BiO<sub>10</sub>Ta<sub>3</sub> (space group Pmm2) by r²SCANh => calculated least direct gap 1.37 eV, density 7.63 g/cm³, energy above competing phases 152 meV/atom
Cs2CdGeTe4 (space group Pca21) by HSE06 => calculated least direct gap 1.83 eV
CdGaAsS (space group R3m) by HSE06 => calculated least direct gap 1.47 eV
Pd<sub>2</sub>PoRb<sub>4</sub>SSe<sub>2</sub> (space group Pmm2) by HSE06 => calculated least direct gap 2.01 eV
LiZnNbO4 (space group Imma) by r²SCANh => calculated least direct gap 3.35 eV, calculated band gap with spin-orbit coupling 3.17 eV, density 5.00 g/cm³, energy above competing phases 81 meV/atom
Br<sub>5</sub>Sn<sub>2</sub>Tl (space group Pna2<sub>1</sub>) by HSE06 => calculated least direct gap 3.12 eV
ThRu2P2 (space group P3221) by HSE06 => calculated least direct gap 0.67 eV
AuI<sub>3</sub>K<sub>4</sub> (space group Cmmm) by HSE06 => calculated least direct gap 3.69 eV
O<sub>8</sub>P<sub>2</sub>Zn<sub>3</sub> (space group C2/c) by HSE06 => calculated least direct gap 5.67 eV, density 3.46 g/cm³, energy above competing phases 32 meV/atom [measured: density 3.83 g/cm³ (monoclinic)]
ordered Hg<sub>0.75</sub>Zn<sub>0.25</sub>S (space group P-43m) by HSE06 => calculated least direct gap 1.04 eV
ordered SiTe<sub>0.5</sub>S<sub>0.5</sub> (space group Cc) by HSE06 => calculated least direct gap 1.06 eV
NaPZn (space group P4/nmm) by r2SCAN => calculated least direct gap 1.21 eV
AgAl<sub>4</sub>Ga<sub>3</sub>S<sub>12</sub>Tl<sub>2</sub> (space group P2<sub>1</sub>) by HSE06 => calculated least direct gap 3.75 eV
orthorhombic MgN<sub>2</sub>Sn by HSE06 => calculated least direct gap 2.30 eV, calculated band gap with spin-orbit coupling 2.30 eV [measured: MgN2Sn (alloy, Fm-3m): band gap 2.3 eV]
ordered Hf<sub>0.5</sub>Ti<sub>0.5</sub>O<sub>2</sub> (space group P2/c) by HSE06 => calculated least direct gap 4.98 eV, calculated band gap with spin-orbit coupling 4.93 eV [measured: Hf0.5Ti0.5O2 (orthorhombic, Pbcn): optical gap 3.42 eV (film, annealed, indirect allowed transition, XPS Hf:Ti 0.38:0.62, optical absorption)]
cubic GaN by HSE06 => calculated least direct gap 3.00 eV [measured: band gap 3.3 eV (zincblende, 0 K, direct)]
ordered KCdWTe<sub>2</sub>I<sub>1.5</sub>Cl<sub>1.5</sub> (space group R3) by HSE06 => calculated least direct gap 1.28 eV
AgGeInTe<sub>4</sub> (space group I-4) by HSE06 => calculated least direct gap 1.61 eV, calculated band gap with spin-orbit coupling 1.31 eV
AgCoNiO<sub>4</sub> (space group Pbcm) by HSE06 => calculated least direct gap 1.95 eV
InPSZn (space group R3m) by HSE06 => calculated least direct gap 1.68 eV, density 4.37 g/cm³, energy above competing phases 64 meV/atom
Ag<sub>2</sub>HgP<sub>8</sub> (space group P2<sub>1</sub>/c) by r²SCAN+rVV10 => calculated least direct gap 1.00 eV
GeTe<sub>2</sub>Zn (space group I-42d) by r²SCANh => calculated least direct gap 1.68 eV, calculated band gap with spin-orbit coupling 0.92 eV, density 4.94 g/cm³, energy above competing phases 223 meV/atom
PbZrO3 (space group R-3) by r²SCANh => calculated least direct gap 4.77 eV, calculated band gap with spin-orbit coupling 3.74 eV, density 6.51 g/cm³, energy above competing phases 72 meV/atom [measured: PbZrO3 (Pbam): density 8.3 g/cm³]
Ag<sub>2</sub>GeMgTe<sub>4</sub> (space group I-4) by HSE06+D3 => calculated least direct gap 1.28 eV, density 5.64 g/cm³, energy above competing phases 67 meV/atom
chalcopyrite CuInTe<sub>2</sub> by HSE06 => calculated least direct gap 1.03 eV, density 5.89 g/cm³, energy above competing phases -65 meV/atom [measured: band gap 0.96 eV, density 6 g/cm³ (chalcopyrite)]
Au<sub>2</sub>O<sub>8</sub>Pd<sub>5</sub> (space group P2<sub>1</sub>/c) by r2SCAN => calculated least direct gap 0.20 eV
O<sub>2</sub>Pd (space group Fd-3m) by HSE06 => calculated least direct gap 3.20 eV, calculated band gap with spin-orbit coupling 3.20 eV
As<sub>2</sub>Se<sub>3</sub> (space group Pnma) by r²SCAN+rVV10 => calculated least direct gap 0.95 eV [measured: As2Se3 (phase not stated): smallest direct gap 2.2 eV (single crystal, optical absorption and photoconduction)]
CH (space group R-3m) by HSE06 => calculated least direct gap 4.74 eV
Ba<sub>3</sub>CaS<sub>3</sub>Te<sub>2</sub> (space group P6<sub>3</sub>/m) by HSE06 => calculated least direct gap 1.32 eV
W15Te6Se10S14 (space group P3) by HSE06+D3 => calculated least direct gap 1.13 eV, calculated band gap with spin-orbit coupling 0.89 eV, density 9.09 g/cm³, energy above competing phases 47 meV/atom
ordered Cd<sub>0.5</sub>Zn<sub>0.5</sub>As<sub>2</sub> (space group P4<sub>1</sub>) by HSE06 => calculated least direct gap 1.57 eV